Calculated properties

formula & space group & system & functional & remark & result & measured \\
\hline
FrBe2BO3F2 & R32 & +2% biaxial strain in the (0001) plane, other dimensions held & PET-MAD-S 1.6+D3(BJ) (machine-learned potential) & - & ΔE vs. the undeformed cell 8.238 meV/atom; mean in-plane normal stress in the tension-positive convention 4.522 GPa & - \\
Ca2TeH2 & I4/mmm & - & PET-MAD-S 1.6 (machine-learned potential) & - & formation energy from the elements -1.15 eV atom⁻¹ & - \\
CaCdC2N4 & R-3m & 1 + 1 superlattice & DFT (r2SCAN) & - & effective mass of electrons 0.66 m0 & - \\
Ta2Ti2GeSi & P4mm & - & SevenNet-0 (machine-learned potential) & - & average volume per atom 16.4 Å³/atom & - \\
GaAl2P3 & I-4m2 & biaxial ε∥ = +1%, (001) plane & GFN1-xTB (tight binding) & - & ΔE vs. the undeformed cell 1.358 meV/atom; mean in-plane normal stress in the tension-positive convention 0.992 GPa & - \\
NiAs-type TiS & - & - & DFT (LDA) & - & Fermi velocity averaged over the Fermi surface 2.773 10⁵ m/s & - \\
Cs2SiCl5I & I4mm & - & hybrid DFT (HSE06) & without LO-TO splitting & maximum zone-center phonon frequency (no LO-TO splitting) 418 cm⁻¹ & - \\
TaSi2C3 & P3m1 & +2% [0001] uniaxial strain, lateral dimensions fixed & HSEsol & - & DOS within ~0.2 eV of EF 0.278 states/eV per atom; ΔE vs. the undeformed cell 6.496 meV/atom; tension-positive uniaxial stress 8.887 GPa & - \\
In5AsSb4 & R3m & using the Ga5AsSb4 cell parameters & SG4 & - & DOS within ~0.2 eV of EF 0.031 states/eV per atom & - \\
ZnHg3Se4 & Amm2 & - & HSE12s & - & theoretical lowest direct bandgap 0.410 eV & - \\
TiNbMoSi & P4mm & - & DFT-PBEsol & without LO-TO splitting & maximum zone-center phonon frequency (no LO-TO splitting) 312 cm⁻¹ & - \\
WP2 & C2/m & +1.5% biaxial strain in the (100) plane & DFT (r2SCAN) & - & average volume per atom 15.0 Å³/atom & unstrained WP2 (C2/m): volume = 14.60 Å³/atom (diffraction) \\